| Compound | Symmetry | Method | Volume [Å³ per atom] | expt. |
|---|---|---|---|---|
| tetragonal KMgSb | P4/nmm, tetragonal | PBEsol | 31.3 | volume 31.65 Å³/atom (diffraction) |